ZrMnGe [I4/mmm], (001) surface, 13.5 Å film
functional: PBEsol+DMFT
calculated VBM–CBM gap: 0.00 eV

Fr2NiCl6 [Fm-3m], (110) surface, 7.3 Å film
functional: DFT-PBEsol
calculated VBM–CBM gap: 0.94 eV

SrAgBi intermetallic [Pnma], (010)-oriented surface, 9.9 Å slab
functional: DFT-HSE06
calculated VBM–CBM gap: 0.20 eV

scandium bismuth oxide (Sc2BiO2) [I4/mmm], (101)-oriented surface, 3.5 Å slab
functional: DFT-r2SCAN
calculated VBM–CBM gap: 0.00 eV

ScRuIn intermetallic, (10-10) film, ~11 Å thick, indexed on the ordered crystal's axes, outermost In replaced by Cd
functional: DFT-PBEsol
calculated VBM–CBM gap: 0.00 eV

CaV2Ga4 intermetallic [I4/mmm], (101)-oriented surface, 8.1 Å slab
functional: HISS
calculated VBM–CBM gap: 0.00 eV

Cd2CsNa2O4Rb [C2]
functional: evGW@r2SCAN
calculated VBM–CBM gap: 3.33 eV

Rh3Al4 intermetallic [R-3m], (0001)-oriented surface, 6.7 Å slab
functional: HSE12+SOC
calculated VBM–CBM gap: 0.00 eV

CoNi3In12 intermetallic [Amm2]
functional: DFT-r2SCAN
calculated VBM–CBM gap: 0.00 eV

O4SiTi [P63mc]
functional: DFT (LDA)
calculated VBM–CBM gap: 4.09 eV

ZrV6Fe2 intermetallic [C2/m]
functional: DFT-r2SCAN
calculated VBM–CBM gap: 0.00 eV

strontium magnesium carbide (SrMgC4) [C2/m]
functional: DFT (LDA)
calculated VBM–CBM gap: 1.54 eV

potassium calcium tin sulfide (K2CaSn2S4) [C2/m], (010)-oriented surface, 4.0 Å slab
functional: DFT-HSE06
calculated VBM–CBM gap: 2.19 eV

CoPSe [P21/c], (100)-oriented surface, 11.1 Å slab
functional: DFT-PBEsol
calculated VBM–CBM gap: 0.21 eV

CdNa2STe [P3m1], (11-20)-oriented surface, 4.6 Å slab
functional: N12-SX
calculated VBM–CBM gap: 2.84 eV

L21 CuNi2Sn
functional: DFT-r2SCAN
calculated VBM–CBM gap: 0.00 eV

Al5P3As2 [Cm], (010) surface, 3.9 Å film
functional: DFT-HSE06
calculated VBM–CBM gap: 2.87 eV

CaMg2PBi [P3m1], (11-20) surface, 6.7 Å film
functional: DFT-HSE06
calculated VBM–CBM gap: 1.21 eV

post-perovskite CaO3Sn
functional: B3LYP
calculated VBM–CBM gap: 4.38 eV
observed: CaO3Sn (Pnma): band gap = 4.6 eV (powder, diffuse reflectance)

WCo3 intermetallic [Pmmn]
functional: DFT-HSE06
calculated VBM–CBM gap: 0.00 eV

BaMgAsH [P3m1]
functional: DFT-HSE06
calculated VBM–CBM gap: 2.47 eV

As2SiTi3Zr3 [P-62m]
functional: TASK
calculated VBM–CBM gap: 0.00 eV

NiCu5 intermetallic [P-3m1], (10-10)-oriented surface, 6.5 Å slab
functional: HISS
calculated VBM–CBM gap: 0.00 eV

Mg4Sc5Ni intermetallic [P4/mmm], (101)-oriented surface, 12.6 Å slab
functional: r2SCAN+rVV10
calculated VBM–CBM gap: 0.00 eV

Nb4VRu [P4/mmm]
functional: BEEF-vdW
calculated VBM–CBM gap: 0.00 eV

L12 Pt3Sn, (111)-oriented surface, 6.9 Å slab
functional: DFT-HSE06
calculated VBM–CBM gap: 0.00 eV

As3K4PSi2 [Cm]
functional: DD-RSH-CAM
calculated VBM–CBM gap: 2.04 eV

Ir2CuZn intermetallic [P4mm], (110)-oriented surface, 3.8 Å slab
functional: DFT (LDA)
calculated VBM–CBM gap: 0.00 eV

Ga2In3P4Sb [Cm], (010)-oriented surface, 6.2 Å slab
functional: HISS
calculated VBM–CBM gap: 1.28 eV

La2NiAgZn intermetallic [P21/m], (010)-oriented surface, 4.5 Å slab
functional: HISS+SOC
calculated VBM–CBM gap: 0.00 eV

Y5Pd4In intermetallic [P4/mmm], (101)-oriented surface, 13.7 Å slab
functional: rMS-RPBEl
calculated VBM–CBM gap: 0.00 eV

HfTiCu3 intermetallic [P4/nmm], (100)-oriented surface, 9.5 Å slab
functional: DFT-PBEsol
calculated VBM–CBM gap: 0.00 eV